An Er<sub>Bi</sub> center (site 2 of 2) in GeBi<sub>4</sub>Te<sub>7</sub> (P-3m1) (substitution level 1/12) was studied in HSE06 (remark: doubtful), where its calculated widest gap near the Fermi level equals 1.030 eV. Experiment gives undoped GeBi4Te7 (P-3m1) a band gap of 0.21 eV (electrical resistivity).
A neutral V<sub>In</sub> center in ordered In<sub>0.5</sub>Ga<sub>0.5</sub>BN<sub>2</sub> (I-42m) (cell size N<sub>atoms</sub> = 32) was studied in PBEsol (remark: doubtful: the cell isn't fully relaxed), where its calculated widest gap near the Fermi level equals 1.162 eV and its calculated gap between filled and empty levels equals 0.000 eV.
sodium fluorotitanate (P-31m) was studied in DD-r2SCANH, where its calculated widest gap near the Fermi level equals 10.93 eV and its calculated gap between filled and empty levels equals 10.93 eV.
A neutral V<sub>Mo</sub> center in molybdenum(III) bromide (Pmmn) (cell size N<sub>atoms</sub> = 32) was studied in DD-r2SCANH (remark: doubtful), where its calculated widest gap near the Fermi level equals 1.210 eV and its calculated gap between filled and empty levels equals 1.210 eV.
Within TASK, As substituting for O in La2OS2 (Ibam) (1 in 6) is found to have a calculated widest gap near the Fermi level of 1.357 eV and a calculated gap between filled and empty levels of 0.000 eV.
A neutral Cu interstitial in Ga3Al4P6As (R3m) (56-atom cell) was studied in r2SCAN+rVV10, where its calculated widest gap near the Fermi level equals 1.003 eV and its calculated gap between filled and empty levels equals 0.000 eV.
InGa5P6 (R3) was studied in M05-2X, where its calculated widest gap near the Fermi level equals 4.410 eV and its calculated gap between filled and empty levels equals 4.410 eV.
2H-tin(IV) sulfide (P-3m1) was studied in HSE06+D3(BJ), where its calculated widest gap near the Fermi level equals 2.332 eV and its calculated gap between filled and empty levels equals 2.332 eV. In the lab, it shows a band gap of 2.2 eV (n-type).
An In<sub>Hg</sub> center in AgHg<sub>2</sub>GaSe<sub>4</sub> (I-42m) (substitution level 1/8) was studied in HSE06, where its calculated widest gap near the Fermi level equals 0.502 eV and its calculated gap between filled and empty levels equals 0.000 eV.
Hg<sub>2</sub>Zn<sub>5</sub>S<sub>6</sub>Se (Cm) was studied in r2SCAN50, where its calculated widest gap near the Fermi level equals 4.422 eV and its calculated gap between filled and empty levels equals 4.422 eV.
As substituting for Te (next to 1 Cd, 2 Mg and 1 Zn) in MgCdZn2Te4 (Pm) (25% As) was studied in optPBE-vdW, where its calculated widest gap near the Fermi level equals 1.036 eV and its calculated gap between filled and empty levels equals 0.000 eV.
A Sr<sub>Ca</sub> center in CaYCuSTe<sub>2</sub> (Cmcm) (substitution level 1/6) was studied in HSE06, where its calculated widest gap near the Fermi level equals 1.203 eV and its calculated gap between filled and empty levels equals 1.203 eV.
Within r2SCAN, a Zn<sub>Al</sub> center (site 4 of 4) in GaAl<sub>2</sub>As<sub>3</sub> (Pm) (12.5% Zn doping) is found to have a calculated widest gap near the Fermi level of 1.588 eV and a calculated gap between filled and empty levels of 0.000 eV.
Within r2SCAN+rVV10, a free-standing 2D crystal of cadmium(II) bromide is found to have a calculated widest gap near the Fermi level of 3.980 eV and a calculated gap between filled and empty levels of 3.980 eV.
A S<sub>Te</sub> center (site 1 of 2) in ordered PbSe<sub>0.625</sub>Te<sub>0.375</sub> (C2/m) (substitution level 1/9) was studied in PBEsol, where its calculated widest gap near the Fermi level equals 0.326 eV and its calculated gap between filled and empty levels equals 0.326 eV.
Within DD-r2SCANH, a Zr<sub>Ti</sub> center in orthorhombic calcium titanium oxide (substitution level 1/8) is found to have a calculated widest gap near the Fermi level of 4.416 eV and a calculated gap between filled and empty levels of 4.416 eV. When undoped CaTiO3 (Pnma) is measured, the band gap is 3.4 eV (single crystal).